{"formula": "Sr2AgBi", "sg": "Fm-3m", "case": "(110) surface, 8.4 Å film", "xc": "optB86b-vdW", "work function [eV]": 3.20}
{"formula": "monoclinic Hf₃TaSe₈", "sg": "P2/m, monoclinic", "case": "atomically thin sheet, 1 monolayer", "xc": "HSE06+D3(BJ)", "work function [eV]": 5.02}
{"formula": "orthorhombic MoMn₂B₄", "sg": "Immm, orthorhombic", "case": "(1 0 0) surface plane, 4.5 Å thick layer", "xc": "DFT (r2SCAN)", "work function [eV]": 5.00}
{"formula": "V2CAs2", "sg": "R-3m", "case": "sheet, 2 layers", "xc": "r²SCAN+rVV10", "work function [eV]": 5.24}
{"formula": "orthorhombic Ag₂Te₃", "sg": "Immm, orthorhombic", "case": "(0 1 0) surface plane, 4.3 Å thick layer", "xc": "DFT (PBEsol)", "work function [eV]": 4.16}
{"formula": "ScTiSi", "case": "(001) slab, ≈7-Å-thick layer, indices in the ordered crystal's lattice basis", "xc": "DFT (PBEsol)", "work function [eV]": 3.16}
{"formula": "ZrRhAg2", "sg": "I4/mmm", "case": "(100) surface, 5.7 Å film", "xc": "SG4", "work function [eV]": 4.31}
{"formula": "LaRuIrGa2", "sg": "I-4m2", "case": "(100) surface, 6.5 Å film", "xc": "vdW-DF-cx", "work function [eV]": 3.84}
{"formula": "ordered Hf₀.₈Zr₀.₂S₀.₂Te₁.₈", "case": "atomically thin sheet", "xc": "DFT (r2SCAN)", "work function [eV]": 4.87}
{"formula": "tetragonal Ti₂WCu", "sg": "P4/mmm, tetragonal", "case": "(1 1 0) surface plane, 4.5 Å thick layer", "xc": "hybrid DFT (HSE06)", "work function [eV]": 4.16}
{"formula": "tetragonal WRu₂Ga", "sg": "P4/mmm, tetragonal", "case": "(1 1 0) surface plane, 6.3 Å thick layer", "xc": "DFT (r2SCAN)", "work function [eV]": 4.83}
{"formula": "rock salt tantalum carbide", "sg": "Fm-3m, cubic", "case": "(0 0 1) surface plane, 8.9 Å thick layer", "expt.": "work function 4.3 eV ((001) face, experiment quoted from Aizawa)", "xc": "rev-vdW-DF2", "work function [eV]": 3.84}
{"formula": "Hf2TaS3Te3", "case": "sheet", "xc": "HSE12s", "work function [eV]": 4.70}
{"formula": "TaW₆", "case": "(10-10) slab, approx. thickness: 10 Å, orientation: {541} (parent cubic basis), substitution: Re for outermost W", "xc": "EV93", "work function [eV]": 4.08}
{"formula": "Hf2FeCu", "sg": "Fm-3m", "case": "(110) surface, 6.7 Å film", "xc": "hybrid DFT (HSE06)", "work function [eV]": 4.17}
{"formula": "hexagonal Mg₄Zn₃", "sg": "P6₃/m, hexagonal", "case": "(0001) surface plane, 6.9 Å thick layer", "xc": "DFT (PBEsol)", "work function [eV]": 3.89}